Relaxed structures from a DFT study of SiGe (F-43m) with S on 6.25% of the Si sites (1.5×10²¹ cm⁻³); ordered alloy, periodic array of neutral dopants, at the undoped r2SCAN lattice

They can include metastable forms, forms that only their symmetry keeps from distorting, and reference structures, such as a clean host or a free molecule. Many lattices were held, and may come from another functional.

A doped cell (Ge16Si15S), relaxed in r2SCAN on the undoped crystal's lattice:
{"group": "I-43m", "cell": {"a": 11.094}, "sites": [["Ge", "8c", 0.1315, 0.1315, 0.8685], ["Ge", "24g", 0.1243, 0.3748, 0.6252], ["S", "2a", 0, 0, 0], ["Si", "6b", 0, 0, 0.5], ["Si", "24g", 0.0016, 0.2505, 0.2505]]}

A doped cell (Ge16Si15S), relaxed in r2SCAN on the undoped crystal's lattice:
{"group": "R3m", "cell": {"a": 15.689, "c": 9.607}, "sites": [["Ge", "3a", 0, 0, 0.2275], ["Ge", "9b", 0.0878, 0.1757, 0.9077], ["Ge", "9b", 0.167, 0.334, 0.5789], ["Ge", "9b", 0.1676, 0.0838, 0.5814], ["Ge", "18c", 0.0864, 0.4175, 0.9197], ["S", "3a", 0, 0, 0.8993], ["Si", "9b", 0.0839, 0.1678, 0.6598], ["Si", "9b", 0.1596, 0.0798, 0.3338], ["Si", "9b", 0.1667, 0.3335, 0.3304], ["Si", "18c", 0.0842, 0.4154, 0.6698]]}
